First-principles data

| formula | space group | system | experiment | method | remark | calculated Eg^dir [eV] |
|---|---|---|---|---|---|---|
| NaNbS2 | No. 194 | - | - | GW (G₀W₀@PBEsol) | - | 1.774 |
| NaCl-type strontium monosulfide | - | under 6 GPa pressure | SrS (NaCl structure, Fm-3m) at ambient pressure: smallest direct gap 4.83 eV (2 K, at X) | TPSS | - | 2.872 |
| tungsten(IV) selenide | - | two-dimensional crystal, +1% equibiaxial in-plane strain | - | HSE03 | - | 1.701 |
| SrAl2SnO6 | No. 155 | - | - | HSE06@PBE | - | 2.209 |
| BCT-zinc monoxide | - | - | ZnO (P63mc): band gap 3.2 eV (bulk) | PW91 | - | 0.980 |
| cubic BAs | F-43m | - | smallest direct gap 4.12 eV (298 K, ellipsometry) | HSE03 | - | 3.927 |
| boron monophosphide | - | two-dimensional crystal | - | HSEsol | - | 1.356 |
| CsCu2Br3 | No. 63 | lattice parameters set to CsCu2I3 values | unstrained CsCu2Br3 (Cmcm): optical gap 3.89 eV (powder, photoluminescence excitation peak at room temperature) | HSE06 | - | 2.971 |
| beta-Si3N4 | P63/m | - | Si3N4 (γ, spinel, Fd-3m): band gap 5.05 eV (direct) | HSE06@PBE | - | 5.917 |
| MoSeTe | - | two-dimensional crystal, +0.75% equibiaxial in-plane strain | - | PBEsol | doubtful: the gap is so narrow that the bands may be crossed or inverted | 0.284 |
| SnSi5C6 | No. 156 | +2.4% equibiaxial strain in (0001), other strain components zero | - | HSE06@PBE | - | 3.591 |
| MgSnS2 | - | two-dimensional crystal, uniaxial strain of +4% parallel to the shortest primitive vector, no Poisson relaxation | - | LDA | - | 1.591 |
| ordered Hf0.5Zr0.5O2 | No. 115 | lattice parameters set to HfTiO4 values | - | AM05 | - | 4.409 |
| ordered MoSe1.5Te0.5 | No. 156 | -2% equibiaxial strain in (0001) | MoSe1.5Te0.5 (alloy, P63/mmc): optical gap 1.42 eV (1 layer, photoluminescence peak) | rev-vdW-DF2 | - | 1.135 |
| ordered Ga4Sn0.5Ge0.5O8 | No. 2 | -1% equibiaxial strain in (010) | - | HSE06@PBE | - | 4.076 |
| TiSi2O6 | No. 21 | - | - | PBE | - | 4.300 |
| ordered Ga0.25Al0.75As | No. 38 | +1.2% equibiaxial strain in (100) | unstrained Ga0.25Al0.75As (alloy, F-43m): smallest direct gap 2.42 eV (300 K, Schottky barrier photoresponse) | HSE06@PBE | - | 1.724 |
| bismuth selenide chloride | No. 62 | - | - | LDA | - | 1.577 |
| HfZr3O8 | C222 | - | - | r²SCAN | - | 4.590 |
| SnO2 | P3221 | - | SnO2 (rutile, P42/mnm): band gap 3.7 eV (0 K) | HSEsol | - | 3.318 |
| lonsdaleite (carbon) | - | - | C (diamond, Fd-3m): smallest direct gap 7.3 eV (Γ25'v to Γ15c) | HSE06@PBE | - | 6.257 |
| InGaS2 | P-6m2 | +1.5% biaxial strain in the (0001) plane | - | HSE06@PBE | - | 1.500 |
| MgZn5O6 | No. 115 | - | - | PBEsol | - | 0.872 |
| HfSn2SiO8 | No. 35 | -2.25% strain applied along the [010] axis | - | HSE06@PBE | - | 3.861 |